DFT results

## MgMnTe2 in P-3m1
LDA results
remark: not the ground state
volume: 24 A^3/atom

## In2Ga3As5 in Imm2, orthorhombic, -1.6% biaxial strain in the (001) plane
PBE results
volume: 26 A^3/atom

## WReSe4 in P-6m2, hexagonal
PBE+D3(BJ) results
volume: 19 A^3/atom

## NaLiV2O6 in C2/c, monoclinic
PBEsol results
volume: 13 A^3/atom
expt.: volume 13.27 Å³/atom (diffraction)

## Sr3HfTiO7 in I4mm, tetragonal, +2% biaxial strain in the (110) plane
PET-OMAD-S (machine-learned potential) results
volume: 14 A^3/atom

## Y2Re4SiGeC2 in Amm2, orthorhombic, at 12 GPa
r²SCAN results
volume: 15 A^3/atom

## HfTiN2 in P-6m2, -3% biaxial strain in the (10-10) plane
CHGNet 0.3.0 (machine-learned potential) results
volume: 11 A^3/atom

## BaLaZr2O6 in Fm-3m
LDA results
volume: 14 A^3/atom